DFT results

At the r²SCAN level, 3C-silicon carbide ((110) plane strained biaxially by +3%, remaining dimensions unchanged) shows a calculated smallest direct gap of 4.673 eV. When unstrained SiC (cubic, F-43m) is measured, the smallest direct gap is 6.0 eV (300 K). According to DFT-LDA, GaAlO₃ (I4/mcm) has a calculated smallest direct gap of 0.658 eV. When GaAlO3 (alloy, R-3c) is measured, the band gap is 6.45 eV (film, XPS energy-loss onset).